DFT results

Task: estimate the r²SCAN result for SrAu₂SnSe₃S in P1.
Answer: calculated band gap 1.4 eV

Task: estimate the HISS result for Ti₅MoZn₄ in P4/mmm.
Answer: calculated band gap 0.0 eV

Task: estimate the r²SCAN result for a slab cut parallel to the (010) plane of LaPTe (approximately 8 Å thick, indexed in the ordered unit cell, with Se on the outermost Te sites).
Answer: calculated band gap 0.2 eV

Task: estimate the HSE06 result for a (110) slab of Bi₃Te₂Se₂ in C2/m (film thickness 12.5 Å).
Answer: calculated band gap 0.0 eV

Task: estimate the r²SCAN+D3(BJ)+SOC result for a (100) slab of Ba₂InO₃Br in P4/nmm (film thickness 10.6 Å).
Answer: calculated band gap 2.0 eV

Task: estimate the HSE06 result for BaScAgSe₃ in P2₁/m.
Answer: calculated band gap 1.5 eV

Task: estimate the HSE06 result for a (110) slab of Ni₂AgCu₅ in Pmm2 (film thickness 4.2 Å).
Answer: calculated band gap 0.0 eV

Task: estimate the PBEsol result for a (010) slab of Hf₅Zn in Cmmm (film thickness 19.4 Å).
Answer: calculated band gap 0.0 eV

Q: What does HSE06 give for Mg2SeTe in P3m1?
A: The calculated band gap is 2.6 eV.

Q: What does PBEsol give for a (101) film of Ta3WMn2 (about 12 Å thick ({310} on the underlying cubic axes), with Co for the outermost Mn)?
A: The calculated band gap is 0.0 eV.

As measured, bulk AgCd2GaSe4 (Pmn21) has a band gap of 1.7 eV (293 K, optical absorption edge).
Task: estimate the HSE06 result for the (010) surface of AgCd2GaSe4 in Cm (8.4 Å film).
Answer: calculated band gap 2.0 eV

Q: What does PBEsol give for Ba₅SrLa₂In₈ in I4/mmm?
A: The calculated band gap is 0.0 eV.

Task: estimate the PBEsol+DMFT result for the (100) surface of BaDy2NiO5 in Immm (3.7 Å film) (remark: 4f levels left out).
Answer: calculated band gap 3.4 eV

Q: What does r²SCAN give for a slab cut parallel to the (100) plane of YZnGa₃ (around 8 Å in thickness)?
A: The calculated band gap is 0.0 eV.

Q: What does optB88-vdW give for matlockite-type YOCl?
A: The calculated band gap is 5.2 eV.

Task: estimate the r²SCAN result for NiPt₇Sn₈ in P-3m1.
Answer: calculated band gap 0.0 eV